Calculated properties

compound & symmetry & system & theory & remark & result & experiment \\
\hline
trigonal Hf$_{3}$Cd$_{2}$B$_{4}$ & P-3m1 & - & r²SCAN+rVV10 & - & magnetization M 0.0 Bohr magnetons per atom & - \\
tetragonal ZnGa$_{2}$GeN$_{4}$ & I-42m & - & DFT-r2SCAN & - & formation energy from the elements -0.5 eV/atom & - \\
hexagonal Sr$_{2}$Cu$_{2}$Br & P-6m2 & - & DFT-r2SCAN & - & volume per atom 27 Å³ per atom & - \\
orthorhombic CsPdTlSb$_{2}$ & Cmcm & - & r²SCAN+rVV10 & - & magnetization M 0.0 Bohr magnetons per atom & - \\
orthorhombic CaRhP & Pnma & - & BEEF-vdW & - & formation energy from the elements -0.9 eV/atom & - \\
orthorhombic NbO$_{2}$Cl & Ama2 & - & r²SCAN+rVV10 & - & static k value 15 & - \\
Zr3BeC3 & R3m & wavelength: 633, thickness: 10 & DFT-PBE & - & C* value in CIELAB colour space 5; solar-weighted absorptance of a planar surface 50 %; light transmittance τ$_{v}$ for a 10-nm-thick layer 33 %; spectral width of the hyperbolic region 0.00 eV & - \\
SrPtIn & Pnma & - & DFT-r2SCAN & - & formation energy from the elements -0.9 eV/atom & - \\
K5BiWO4 & P21 & - & DFT-r2SCAN & - & volume per atom 27 Å³ per atom & - \\
monoclinic ZrNbS$_{6}$ & Pm & - & DFT-r2SCAN & - & volume per atom 21 Å³ per atom & - \\
Nb3CAs2 & P63/mmc & - & DFT-r2SCAN & - & density ρ 7.91 g/cm³; formation energy ΔE$_{cp}$ relative to the most competing phases -16 meV atom⁻¹; E$_{coh}$ per atom 6.22 eV/atom; total DOS at the Fermi energy 0.24 per eV per atom & - \\
monoclinic Sr$_{2}$PbWO$_{6}$ & P2$_{1}$/c & - & DFT-r2SCAN & - & magnetization M 0.0 Bohr magnetons per atom & - \\
hexagonal Ca$_{5}$As$_{3}$H & P6$_{3}$/mcm & no spin & DFT-HSE06 & - & volume per atom 23 Å³ per atom & - \\
trigonal PdPtHfS$_{6}$ & P3m1 & - & r²SCAN+rVV10, harmonic & - & r2SCAN frequency of the lowest optical mode at Γ (negative values denote imaginary frequencies) 24 cm-1; ω$_{max}$(Γ) (r2SCAN, no LO-TO splitting) 346 cm-1; ω$_{min}$ at cell-doubling q-points (r2SCAN, negative if imaginary) 14 cm-1; r2SCAN most negative phonon frequency (0 if no imaginary modes) 0 cm-1; maximum phonon frequency (r2SCAN) 355 cm-1; first moment of the normalized r2SCAN phonon density of states 238 cm-1 & - \\
ThSi2-type YSi$_{2}$ & I4$_{1}$/amd & - & r²SCAN+rVV10 & - & volume per atom 19 Å³ per atom & YSi2 (P6/mmm): volume 17.53 Å³/atom (diffraction) \\
Y2B3C2 & Cmmm & - & DFT-r2SCAN & - & magnetization M 0.0 Bohr magnetons per atom & - \\
CaTcSi & P4/nmm & - & r²SCAN+rVV10 & the magnetic order is undecided & largest local moment 0.72 Bohr magnetons; net magnetization 0.00 T; magnitude of the spin polarization at the Fermi level 0.0 %; energy of the lowest non-ferromagnetic order relative to the ferromagnetic state -1 meV per magnetic atom & - \\
YScIr2 & P4/mmm & - & DFT-r2SCAN & - & volume per atom 18 Å³ per atom & - \\
orthorhombic LuHgSeBr & Cmcm & - & DFT-HSE06 & - & calculated E$_{gap}$ 1.4 eV & - \\
LiHg2Cd & Cmcm & - & PBEsol, at 300 K with vibrations & - & finite-temperature volume V at 300 K (DFT-PBEsol, vibrations included) 20.08 Å³ per atom & - \\
tetragonal LiAlS$_{2}$ & I-42d & - & DFT (LDA) & - & TD-DFT reflectivity R at λ = 58.4 nm 5.8 %; TD-DFT reflectivity R at λ = 30.4 nm 0.15 %; attenuation length at a wavelength of 58.4 nm from time-dependent DFT 26.6 nm; attenuation length at a wavelength of 30.4 nm from time-dependent DFT 421.0 nm & - \\
orthorhombic LiNiRuGe & Pnma & - & DFT-r2SCAN & - & formation energy from the elements -0.3 eV/atom & - \\
tetragonal Na$_{2}$ZnGeSe$_{4}$ & I-4 & - & an optimally tuned hybrid with spin-orbit coupling & - & calculated E$_{gap}$ 3.3 eV & - \\
HfMoB2 & Amm2 & - & DFT-PBEsol & - & ω$_{ln}$ 31.4 meV; product λ⟨ω²⟩ of EPC constant and mean square phonon frequency 235 meV² & - \\
HgCdPCl & C2/m & - & r²SCAN, of the electrons alone, at long wavelengths & - & refractive index anisotropy (Δn) 0.375; refr. index 2.753 & - \\
InTeI & Pmn21 & - & r²SCAN+rVV10, averaged at 300 K & - & avg. m$_{h}$* 1.05 m_e & - \\
rhombohedral CsZnBr$_{3}$ & R3m & - & DFT-r2SCAN & - & magnetization M 0.0 Bohr magnetons per atom & - \\
LiPt2Be & Fm-3m & - & DFT-r2SCAN & - & volume per atom 12 Å³ per atom & - \\
Dy1 Ga3 Pd2 & P6/mmm & - & DFT-r2SCAN & - & logarithmic average phonon frequency ω$_{log}$ in r2SCAN 10.1 meV; London magnetic penetration depth of the defect-free crystal from r2SCAN 44 nm; r2SCAN superconducting coherence length in the clean limit 418 nm; relative width of the superconducting gap distribution on the Fermi surface (r2SCAN functional) 115 %; λ⟨ω²⟩ (r2SCAN) 91 meV² & - \\
PrMgAu2 & P63/mmc & - & DFT-r2SCAN & - & volume per atom 23 Å³ per atom & - \\
h-ZrRuP & P-62m & - & DFT-r2SCAN & - & magnetization M 0.0 Bohr magnetons per atom & - \\
triclinic LiBr$_{3}$·2H$_{2}$O & P1 & - & DFT-HSE06 & - & calculated E$_{gap}$ 3.1 eV & - \\